DFT results

Q: What does GGA-PBEsol give for Al3BN2P2 (P-4m2) (ε_biax = +2.4% in the (001) plane)?
A: The cell volume per atom is 13.1 Å³ per atom.

Experimentally, CaCuGe (Pna21) has a volume of 19.46 Å³/atom (diffraction).
Task: estimate the GGA-PBEsol result for CaCuGe (P-6m2).
Answer: cell volume per atom 19.0 Å³ per atom

Task: estimate the SevenNet-0 (machine-learned potential) result for Pb6HfO8 (Fm-3m).
Answer: cell volume per atom 18.6 Å³ per atom

Q: What does GGA-PBEsol give for Mg2CdZn2O5 (Imm2)?
A: The cell volume per atom is 12.6 Å³ per atom.

Q: What does GGA-PBEsol give for BaRh2P2 (I4/mmm)?
A: The cell volume per atom is 19.2 Å³ per atom.

Q: What does r2SCAN meta-GGA give for Y4Zr2CN5 (C2/m)?
A: The cell volume per atom is 13.9 Å³ per atom.

Task: estimate the DFT-LDA result for Ag2B2S3Se (C2).
Answer: cell volume per atom 16.0 Å³ per atom

Q: What does GGA-PBEsol give for Ga2AlSbTe3 (Cm)?
A: The cell volume per atom is 30.3 Å³ per atom.

Task: estimate the r2SCAN meta-GGA result for In2PSb (P3m1).
Answer: cell volume per atom 30.3 Å³ per atom

Q: What does GGA-PBEsol give for ScTaIr2 (Cmmm)?
A: The cell volume per atom is 16.0 Å³ per atom.

Q: What does r2SCAN meta-GGA give for Mg4OTe3 (R3m)?
A: The cell volume per atom is 27.9 Å³ per atom.

Q: What does DFT-LDA give for ZrIrPtNi (Pmmm)?
A: The cell volume per atom is 14.5 Å³ per atom.

Task: estimate the GGA-PBEsol result for PdZn7 (Fm-3m).
Answer: cell volume per atom 13.7 Å³ per atom

Q: What does HSE06 hybrid DFT give for CsAgAsCl6 (C2) ([001] axis strained uniaxially by +0.5%)?
A: The cell volume per atom is 34.8 Å³ per atom.

Task: estimate the rVV10 result for Al2LaPtGa (I4mm).
Answer: cell volume per atom 20.7 Å³ per atom

Task: estimate the SG4 result for Cd3Zn2SeTe4 (I-4m2).
Answer: cell volume per atom 30.3 Å³ per atom

Experiment gives unstrained Sr3Ti2O7 (I4/mmm) a volume of 12.92 Å³/atom (diffraction).
Q: What does DFT-LDA give for n = 2 Ruddlesden–Popper Sr3Ti2O7 (ε_biax = +0.8% in the (001) plane)?
A: The cell volume per atom is 12.6 Å³ per atom.

Experimentally, Pd (Fm-3m) has a volume of 14.75 Å³/atom (diffraction).
Q: What does BLYP give for Pd (Fm-3m)?
A: The cell volume per atom is 16.3 Å³ per atom.

Q: What does GGA-PBEsol give for AgAuSn8 (C222) (ε_biax = +2% in the (100) plane)?
A: The cell volume per atom is 25.5 Å³ per atom.

Q: What does HSE06 hybrid DFT give for Zr3Ti3Ge2Si (P-62m)?
A: The cell volume per atom is 17.8 Å³ per atom.

Task: estimate the rigid-ion Morse (force field) result for magnesium orthotitanate (Mg2TiO4) (P-3m1).
Answer: cell volume per atom 11.8 Å³ per atom

Q: What does r2SCAN-L give for V2PdC (R3m)?
A: The cell volume per atom is 11.9 Å³ per atom.

Task: estimate the GGA-PBEsol result for Mg4STe3 (Pmm2).
Answer: cell volume per atom 30.2 Å³ per atom

Task: estimate the rVV10 result for CH3Cl (Cmc2_1).
Answer: cell volume per atom 11.1 Å³ per atom

Task: estimate the r2SCAN-L result for TaV3C4 (Pm-3m).
Answer: cell volume per atom 9.7 Å³ per atom

Q: What does vdW-DF-cx give for ScPdAs (F-43m)?
A: The cell volume per atom is 18.9 Å³ per atom.

Q: What does r2SCAN meta-GGA give for CdAlSbSe (R3m)?
A: The cell volume per atom is 29.0 Å³ per atom.

Q: What does HSE06 hybrid DFT give for NbMoSi4 (C2/m) (pressurized to 4.5 GPa)?
A: The cell volume per atom is 13.6 Å³ per atom.

Task: estimate the HSE06 hybrid DFT result for stannite CuZn2GaSe4 (I-42m).
Answer: cell volume per atom 22.7 Å³ per atom

Q: What does rev-vdW-DF2 give for CsNaLiTaS4 (I-4) (pressurized to 4 GPa)?
A: The cell volume per atom is 24.6 Å³ per atom.

Task: estimate the GGA-PBEsol result for Cu3Pt (Pm-3m).
Answer: cell volume per atom 12.3 Å³ per atom

Task: estimate the mBEEF result for MgZn5O6 (P-3m1) ([0001] axis strained uniaxially by -0.5%).
Answer: cell volume per atom 9.8 Å³ per atom